Calculated properties

At the HSE06 level, AgAuAl2O4 (space group P-6m2) (+2% uniaxial strain along [0001]) shows a theoretical VBM–CBM gap of 1.39 eV.
At the PBEsol level, La2NiCu (space group Amm2) shows a theoretical VBM–CBM gap of 0.00 eV.
According to r2SCAN, SnB2ZrS3O3 (space group P1) (lattice parameters set to PbB2ZrS3O3 values) has a theoretical VBM–CBM gap of 2.23 eV.
At the DD-RSH-CAM level, Hf2ZrS2Se4 (space group C2/m) (-2% (001) biaxial strain) shows a theoretical VBM–CBM gap of 1.11 eV.
According to HSE06, HfS (space group P6_3/mmc) (lattice parameters set to TiS values) has a theoretical VBM–CBM gap of 0.00 eV.
According to PBEsol, Ru2Co2Ni (space group P2/m) (-2% (001) biaxial strain) has a theoretical VBM–CBM gap of 0.00 eV.
At the HSE06 level, InGa5Al2Sb8 (space group R3m) shows a theoretical VBM–CBM gap of 0.55 eV.
At the LDA level, GdCo2Ge2 (space group I4/mmm) (remark: not the ground state) shows a theoretical VBM–CBM gap of 0.00 eV.
According to HSE06, Cu4S3O (space group I-42m) (under 2.5 GPa pressure) has a theoretical VBM–CBM gap of 0.00 eV.
At the HISS level, HfZrCdAg (space group P4mm) shows a theoretical VBM–CBM gap of 0.00 eV.
According to LDA, Mg3BN3 (space group P4/mmm) (at 12 GPa) has a theoretical VBM–CBM gap of 0.26 eV.
At the HSE06 level, pyrite-type SiN2 (uniaxial [111] strain of -1%) shows a theoretical VBM–CBM gap of 6.75 eV.
According to HSE06, MgCd2AsClI2 (space group Pm) has a theoretical VBM–CBM gap of 1.84 eV.
At the HSE06 level, Sn4Ge3PbSi2 (space group R3m) shows a theoretical VBM–CBM gap of 0.00 eV.
At the PBEsol0 level, CsZn2BO3Cl2 (space group R32) shows a theoretical VBM–CBM gap of 6.32 eV.
According to OFR2, HfRuCoGa (space group F-43m) has a theoretical VBM–CBM gap of 0.00 eV.
Measurements on NbB (Cmcm) find a band gap of 0 eV (a metal, no gap). According to PBEsol+DMFT, NbB (space group P2_1/m) has a theoretical VBM–CBM gap of 0.00 eV.
According to HSEsol, Sn4Pb (space group I4/m) has a theoretical VBM–CBM gap of 0.00 eV.
According to rVV10, LuSbI6 (space group C2) has a theoretical VBM–CBM gap of 2.19 eV.
At the AM05 level, ordered Al0.5In0.5P0.75As0.25 (space group P3m1) shows a theoretical VBM–CBM gap of 1.38 eV.
At the PBEsol level, Pb2SnMgSe4 (space group Pm) shows a theoretical VBM–CBM gap of 0.76 eV.
According to HISS, AgAuCuSbTe4 (space group P222) (on the lattice of AgAuCuVTe4) has a theoretical VBM–CBM gap of 0.00 eV.
According to r2SCAN+D3(BJ), Y4Se3SCl4 (space group Fmm2) (+1.5% [100]/[001] shear strain) has a theoretical VBM–CBM gap of 2.83 eV.
At the LDA (VWN) level, AuCd-type MoPt (+2.4% [010]/[001] shear strain) shows a theoretical VBM–CBM gap of 0.00 eV.